PET-MAD-S 1.6 (machine-learned potential) predicts that HfS4Sn (Pmn21, no. 31) (at p = 20 GPa) has a volume per atom of 18 Å3/atom.
In experiments on Nb (Im-3m), the volume is 17.98 Å³/atom (diffraction). PBE predicts that Nb (Fm-3m) has a volume per atom of 19 Å3/atom.
PBE gives GeMg4Ni3 (R32, no. 155) a volume per atom of 15 Å3/atom.
PBE gives Ba2O9PbSn3 (P4/mmm, no. 123) (at p = 7.5 GPa) a volume per atom of 14 Å3/atom.
MACE-MPA-0 (machine-learned potential) predicts that AlGaInP3 (P3m1, no. 156) has a volume per atom of 23 Å3/atom.
EAM (force field) predicts that Co3Fe2Ni6Pt (Pm, no. 6) (+1% (010) biaxial strain) has a volume per atom of 11 Å3/atom.
As measured, MnSe (P63mc) has a volume of 24.70 Å³/atom (diffraction). PBE predicts that MnSe (R-3m) has a volume per atom of 20 Å3/atom.
PET-OMat-S (machine-learned potential) predicts that CoNiSi3Ti (R3m, no. 160) (-1% (0001) biaxial strain) has a volume per atom of 14 Å3/atom.